Computed values

Task: estimate the DFT (PBEsol) result for Ca2SrHf2O7 (I4/mmm) (remark: without LO-TO splitting).
Answer: highest phonon wavenumber at q = 0 (without LO–TO splitting) 755 cm⁻¹

Q: What does r2SCAN+D3(BJ)-ATM give for Hf2ZrSnSe8 (P3m1) (remark: without LO-TO splitting)?
A: The highest phonon wavenumber at q = 0 (without LO–TO splitting) is 266 cm⁻¹.

Task: estimate the r2SCAN meta-GGA result for BiO2 (C2/c) (+2% uniaxial strain parallel to [001]) (remark: without LO-TO splitting).
Answer: highest phonon wavenumber at q = 0 (without LO–TO splitting) 662 cm⁻¹

Q: What does PET-MAD-S 1.6 (machine-learned potential) give for FrCsTiCl6 (F-43m) (remark: without LO-TO splitting)?
A: The highest phonon wavenumber at q = 0 (without LO–TO splitting) is 321 cm⁻¹.

Task: estimate the DFT (PBEsol) result for TiNbWAl9 (Fmm2) (remark: without LO-TO splitting).
Answer: highest phonon wavenumber at q = 0 (without LO–TO splitting) 394 cm⁻¹

Q: What does DFT (PBEsol) give for MoPt2Ni (P4/mmm) (remark: without LO-TO splitting)?
A: The highest phonon wavenumber at q = 0 (without LO–TO splitting) is 192 cm⁻¹.

Q: What does PET-MAD-S 1.6 (machine-learned potential) give for In3AlAs3Sb (R3m) (remark: without LO-TO splitting)?
A: The highest phonon wavenumber at q = 0 (without LO–TO splitting) is 324 cm⁻¹.

Q: What does MACE-MPA-0 (machine-learned potential) give for WP2 (Cmc21) (+2% equibiaxial strain in (100)) (remark: without LO-TO splitting)?
A: The highest phonon wavenumber at q = 0 (without LO–TO splitting) is 417 cm⁻¹.
In the lab, unstrained WP2 (Cmc21) shows a highest zone-centre phonon of 550 cm⁻¹ (single crystal, Raman scattering).

Q: What does r2SCAN meta-GGA give for Hf3Cu2 (I4/mmm) (at 4 GPa) (remark: without LO-TO splitting)?
A: The highest phonon wavenumber at q = 0 (without LO–TO splitting) is 191 cm⁻¹.

Task: estimate the PET-MAD-S 1.6 (machine-learned potential) result for Zr2Al (P-62m) (remark: without LO-TO splitting).
Answer: highest phonon wavenumber at q = 0 (without LO–TO splitting) 313 cm⁻¹

Task: estimate the DFT (PBEsol) result for ZrIr2Cu (P4/mmm) (remark: without LO-TO splitting).
Answer: highest phonon wavenumber at q = 0 (without LO–TO splitting) 224 cm⁻¹

Q: What does r2SCAN meta-GGA give for CdHg4STe4 (Imm2) (lattice parameters set to MgHg4STe4 values) (remark: without LO-TO splitting)?
A: The highest phonon wavenumber at q = 0 (without LO–TO splitting) is 237 cm⁻¹.

Q: What does DFT (PBEsol) give for BaCaBiPO6 (R3) (remark: without LO-TO splitting)?
A: The highest phonon wavenumber at q = 0 (without LO–TO splitting) is 729 cm⁻¹.

Q: What does HSE06 hybrid DFT give for Ti3FeAl4 (P4/mmm) (remark: without LO-TO splitting)?
A: The highest phonon wavenumber at q = 0 (without LO–TO splitting) is 407 cm⁻¹.

Task: estimate the PET-OMat-S (machine-learned potential) result for KNaZn2P2 (P4mm) (lattice parameters set to RbNaZn2P2 values) (remark: without LO-TO splitting).
Answer: highest phonon wavenumber at q = 0 (without LO–TO splitting) 279 cm⁻¹

Q: What does SevenNet-l3i5 (machine-learned potential) give for Hf3Rh2Cu (P4/mmm) (remark: doubtful: it relaxed to a cell whose proportions differ from the given one's by over 8%; without LO-TO splitting)?
A: The highest phonon wavenumber at q = 0 (without LO–TO splitting) is 138 cm⁻¹.